Simulation summary

Q: What does HSE06+BSE give for MgCdZn2S4 in P-42m (+2% biaxial strain in the (001) plane, other dimensions held)?
A: The n(589 nm) with excitonic effects is 2.612.

Q: What does HSE06+BSE give for LiI (lithium iodide) in No. 164 (uniaxial [1-100] strain of +1%)?
A: The n(589 nm) with excitonic effects is 2.041.
In experiments on unstrained LiI (Fm-3m), the refractive index is 1.96 (at 470 nm, Eu-activated).

Q: What does HSE06+BSE give for 10H-silicon carbide in No. 156?
A: The n(589 nm) with excitonic effects is 2.639.
Experimentally, SiC (phase not stated) has a refractive index of 2.67 (infrared).

Q: What does HSE06+BSE give for LuAuO2 in R-3m?
A: The n(589 nm) with excitonic effects is 2.562.

Task: estimate the G0W0+BSE result for ordered Al₀.₅In₀.₅O in No. 107.
Answer: n(589 nm) with excitonic effects 2.394

Q: What does HSE06+BSE give for GaAl2N3 in I4/mmm (-0.8% biaxial strain in the (001) plane)?
A: The n(589 nm) with excitonic effects is 2.359.
In the lab, GaAl2N3 (alloy, P63mc) shows a refractive index of 2.174 (film, in the basal plane, prism coupling at 632.8 nm).

Task: estimate the HSE06+BSE result for Xe (xenon) in No. 194 (P = 4.5 GPa).
Answer: n(589 nm) with excitonic effects 1.903
When Xe (solid, Fm-3m) at ambient pressure is measured, the refractive index is 1.485 (at 589 nm, 80 K).

Task: estimate the G0W0+BSE result for SrTe (strontium telluride) in No. 194 (uniaxial [11-20] strain of -1.2%).
Answer: n(589 nm) with excitonic effects 2.558
In experiments on unstrained SrTe (Fm-3m), the refractive index is 2.408 (at 589 nm).

Task: estimate the HSE06+BSE result for SnGe3O8 in C2/m.
Answer: n(589 nm) with excitonic effects 2.015

Task: estimate the HSE06+BSE result for AlSrNaH₆ in No. 216.
Answer: n(589 nm) with excitonic effects 2.160

Task: estimate the HSE06+BSE result for SrSnO₃ (strontium stannate) in No. 63.
Answer: n(589 nm) with excitonic effects 2.050

Q: What does HSE06+BSE give for Al₄CO₄ (aluminum tetraoxycarbide) in No. 36 (uniaxial [010] strain of +2%)?
A: The n(589 nm) with excitonic effects is 1.913.
In the lab, unstrained Al4CO4 (orthorhombic) shows a refractive index of 2.01 (at 589 nm, greatest principal value).

Q: What does HSE06+BSE give for WZn₃N₄ in No. 121 ((100) biaxial strain, ε = -3%)?
A: The n(589 nm) with excitonic effects is 2.708.

Task: estimate the HSE06+BSE result for GaYSi₂O₇ in No. 5.
Answer: n(589 nm) with excitonic effects 1.857

Task: estimate the HSE06+BSE result for SiN2 in Pa-3 (+1% uniaxial strain along [110]).
Answer: n(589 nm) with excitonic effects 2.353

Q: What does HSE06+BSE give for CuCNS in No. 186 ((10-10) biaxial strain, ε = +1%)?
A: The n(589 nm) with excitonic effects is 2.384.